Calculated properties

Q: What does r2SCAN give for Sr₂CdWO₆ (C2/m)?
A: The density is 6.89 g/cm³, the energy above competing phases is 10 meV/atom and the cohesive energy is 5.59 eV/atom.

Task: estimate the PBE0 result for YbClF (P4/nmm).
Answer: net magnetic moment 0.00 μB per atom

Task: estimate the a test of r2SCAN+U's magnetic order (no splitting calculated) result for NaMo<sub>2</sub>O<sub>2</sub>(PO<sub>4</sub>)(P<sub>2</sub>O<sub>7</sub>) (P-1).
Answer: mean altermagnetic splitting in HSE06 0.000 eV

In the lab, LiClO4 (Pnma) shows a formation enthalpy of -380.7 kJ/mol (298 K).
Task: estimate the HSE06 result for lithium perchlorate (LiClO<sub>4</sub>) (I-4).
Answer: formation energy -0.57 eV per atom

Measurements on LaCl3 (P63/m) find a density of 3.84 g/cm³ (given as specific gravity) and a cohesive energy of 4.84 eV per atom (heats of formation).
Task: estimate the PBE result for lanthanum chloride (LaCl<sub>3</sub>) (Pm-3m).
Answer: density 4.47 g/cm³ and cohesive energy 4.10 eV/atom

Task: estimate the r2SCAN result for Sr<sub>7</sub>P<sub>2</sub>N<sub>8</sub> (Cmce).
Answer: formation energy -0.94 eV per atom

Q: What does rev-vdW-DF2 give for Zr<sub>2</sub>CuH<sub>2</sub> (I4/mmm)?
A: The density is 6.63 g/cm³, the energy above competing phases is 38 meV/atom and the states at Fermi level is 0.78 per eV per atom.

Task: estimate the PBE result for Na<sub>4</sub>SnTe<sub>4</sub> (P-42<sub>1</sub>c).
Answer: net magnetic moment 0.00 μB per atom

Task: estimate the r2SCAN result for Li<sub>2</sub>MgTiO<sub>4</sub> (P2/c).
Answer: formation energy -2.90 eV per atom

Task: estimate the r2SCAN+rVV10 result for RbY<sub>3</sub>Te<sub>5</sub> (P2<sub>1</sub>/m) (no spin).
Answer: formation energy -1.64 eV per atom

Q: What does r2SCAN give for BAsO<sub>3</sub> (Cc)?
A: The density is 3.20 g/cm³, the energy above competing phases is 41 meV/atom and the cohesive energy is 5.38 eV/atom.

Task: estimate the r2SCANh result for Bi2TaO5Br (C2/m).
Answer: volume 20.2 Å³ per atom

Q: What does r2SCAN+U fit to orders give for CoFeF<sub>6</sub> (P2/m)?
A: The magnon bandwidth by the fit to orders is 108 meV, the Curie-Weiss temperature by the fit to orders is -834 K, the magnon speed by the fit to orders is 30.6 km/s and the mean-field Néel temperature by the fit to orders is 798 K.

Task: estimate the HSE06 result for CsSn (P42/nmc).
Answer: computed band gap 1.09 eV

Q: What does r2SCAN give for Cd<sub>3</sub>Zn (R-3m)?
A: The net magnetic moment is 0.00 μB per atom.

Experiment gives BaFe2O4 (hexagonal, P63/mmc) a density of 4.78 g/cm³ (298 K, X-ray).
Q: What does PBE+U give for barium monoferrite (BaFe<sub>2</sub>O<sub>4</sub>) (Ama2)?
A: The density is 4.46 g/cm³.

Task: estimate the r2SCAN result for K<sub>2</sub>PdBi<sub>2</sub> (Cmmm).
Answer: net magnetic moment 0.00 μB per atom

Measurements on Nb2CS2 (P-3m1) find a volume of 15.82 Å³/atom (diffraction).
Q: What does r2SCAN+rVV10 give for 1T-Nb<sub>2</sub>CS<sub>2</sub>?
A: The volume is 16.1 Å³ per atom.

As measured, LiFeO2 (cubic, Fm-3m) has a density of 4.368 g/cm³ (single crystal).
Task: estimate the r2SCAN+U result for LiFeO2 (Pnma).
Answer: density 4.39 g/cm³ and energy above competing phases 70 meV/atom

Task: estimate the r2SCAN result for TiNi<sub>3</sub> (P6<sub>3</sub>/mmc).
Answer: bulk modulus 214 GPa

Task: estimate the HSE06 result for Na<sub>2</sub>CdO<sub>2</sub> (P2<sub>1</sub>/c).
Answer: net magnetic moment 0.00 μB per atom

Task: estimate the r2SCAN+U result for Na<sub>3</sub>Mn<sub>2</sub>O<sub>5</sub> (C2/m).
Answer: volume 10.5 Å³ per atom

Q: What does r2SCAN give for HfZrO<sub>2</sub> (P-6)?
A: The shear modulus is 134 GPa and the Young's modulus is 334 GPa.

Q: What does r2SCAN give for Zr<sub>4</sub>CdIn<sub>2</sub> (Cmmm)?
A: The volume is 21.9 Å³ per atom.

Task: estimate the r2SCAN+rVV10 result for CsFeWO<sub>5</sub> (P3<sub>1</sub>).
Answer: computed band gap 2.48 eV

Q: What does r2SCAN+rVV10 give for NaCu<sub>2</sub>InI<sub>6</sub> (C2/m)?
A: The formation energy is -0.59 eV per atom.

Q: What does r2SCAN+rVV10 give for BrF<sub>2</sub> (P1)?
A: The formation energy is -0.80 eV per atom.

Q: What does r2SCAN+rVV10 give for sodium yttrium chloride (Na<sub>3</sub>YCl<sub>6</sub>) (Fm-3m)?
A: The net magnetic moment is 0.00 μB per atom.

Q: What does PBE give for rock-salt terbium monosulfide?
A: The formation energy is -2.02 eV per atom.

Q: What does r2SCAN linear response, mean field give for Li<sub>2</sub>ReO<sub>3</sub> (P4/mmm)?
A: The mean-field Néel temperature by linear response is 1550 K.

Q: What does r2SCAN+U+rVV10 give for Mn4PBr5 (C2/m)?
A: The formation energy is -1.00 eV per atom.

Q: What does r2SCAN give for WMnP (Pnma)?
A: The formation energy is -0.31 eV per atom.